La$_{2}$CuBiS$_{5}$ (space group Ima2, no. 46) / LDA (remark: doubtful: it includes the strain energy of another functional's geometry) / E$_{f}$: -1.47 eV atom⁻¹
BaCaMg (space group Imma) / PBEsol / aggregate compressional wave velocity V$_{P}$: 3.182 km s⁻¹ / polycrystalline shear wave velocity: 1.735 km s⁻¹ / Debye temperature (elastic): 168.2 K
GeSiC (space group P3m1, no. 156), under 12 GPa / r2SCAN / electronic DOS in a window of about ±0.2 eV centered on the Fermi energy: 0.177 states/eV per atom
Ti$_{3}$MoC$_{4}$ (space group R-3m, no. 166) / HSE06 / softest optical mode frequency at q = 0 (negative if unstable): 123.2 cm^-1
ordered GaSe$_{0.75}$S$_{1.25}$ (space group P1, no. 1), (001) in-plane biaxial strain of +1.2% / mBJ / theoretical E$_{g}$^dir: 1.817 eV
V2CGe (space group R3m) / r2SCAN / cell length a: 2.968 Å / c: 18.39 Å / theoretical density: 6.625 g/cm^3 / mean nearest-neighbour (NN) spacing: 2.172 Å; vs lab value: V2CGe (P63/mmc): density 6.5 g/cm³
Pt3Cu2Ge (space group Cmmm) / r2SCAN / electronic DOS in a window of about ±0.2 eV centered on the Fermi energy: 0.295 states/eV per atom / Voigt–Reuss–Hill shear modulus: 61.68 GPa / E$_{Hill}$: 168.5 GPa / Poisson's ratio (Voigt–Reuss–Hill average): 0.366 / aggregate compressional wave velocity V$_{P}$: 4.319 km s⁻¹ / polycrystalline shear wave velocity: 1.987 km s⁻¹
ZrPtS$_{4}$ (space group C2/m, no. 12) / PET-OMat-S+D3(BJ) (machine-learned potential) / maximum phonon frequency at Γ (simulation cell): 350.7 cm^-1
TiCu2Al (space group Fm-3m) / optB88-vdW / E$_{f}$: -0.32 eV atom⁻¹
Li$_{2}$LaBiS$_{4}$ (space group P2/m, no. 10) / r2SCAN / ε$_{∞}$ (isotropic average): 6.764 / directionally averaged long-wavelength refractive index: 2.601
Ag$_{2}$CuAsO$_{4}$ (space group P1, no. 1) / PBEsol / volume: 13.2 A^3/atom
Sn2CdO2Cl2 (space group C2/m) / HISS / theoretical E$_{g}$^dir: 3.487 eV
Al$_{3}$In$_{3}$SbAs$_{5}$ (space group Cm, no. 8) / PBEsol / Voigt–Reuss–Hill shear modulus: 27.91 GPa / E$_{Hill}$: 71.58 GPa / maximum phonon frequency at Γ (simulation cell): 356.3 cm^-1 / mixing enthalpy with respect to Cm In$_{6}$SbAs$_{5}$ and Cm Al$_{6}$SbAs$_{5}$: -2.760 meV per atom / Poisson's ratio (Voigt–Reuss–Hill average): 0.282 / theoretical Vickers hardness (H$_{v}$, empirical model): 4.214 GPa
LuAu$_{2}$GaS$_{4}$ (space group I-4, no. 82) / LDA / theoretical energy band gap: 0.64 eV
Sn3Si2Ge4C3 (space group Cm) / r2SCAN / E$_{f}$: 0.38 eV atom⁻¹
Hg$_{3}$Se$_{2}$S (space group Cm, no. 8) / HSE06 / volume: 28.3 A^3/atom
LiAlTe2O8 (space group C2/m) / r2SCAN / volume: 12.5 A^3/atom
beta-TaNO (space group P21/c), -0.8% biaxial strain in the (010) plane / rVV10 / theoretical energy band gap: 1.91 eV; vs lab value: unstrained TaNO (P21/c): optical gap 2.4 eV (at an unstated temperature, by diffuse reflectance)
TiTaCd$_{2}$ (space group P4/mmm, no. 123) / HISS / theoretical energy band gap: 0.00 eV
WH (space group P63/mmc), -1.5% biaxial strain in the (0001) plane / LDA (remark: without LO-TO splitting) / maximum zone-center phonon frequency (no LO-TO splitting): 1095 cm^-1
MnGa$_{2}$Sn$_{6}$ (space group P-62m, no. 189) / AM05 (remark: not the ground state) / electronic DOS in a window of about ±0.2 eV centered on the Fermi energy: 0.580 states/eV per atom / highest spin magnetic moment among all atomic sites: 2.363 Bohr magnetons
CsRhSe$_{2}$ (space group P-3m1, no. 164) / PET-OMat-S (machine-learned potential) / E$_{f}$: -0.66 eV atom⁻¹
Li$_{2}$MgSnSe$_{4}$ (space group I-4, no. 82) / HSE06 / volume: 25.8 A^3/atom
alpha-SnTe / PBEsol / Debye temperature (elastic): 223.9 K; vs lab value: SnTe (cubic, Fm-3m): Debye temperature 140 K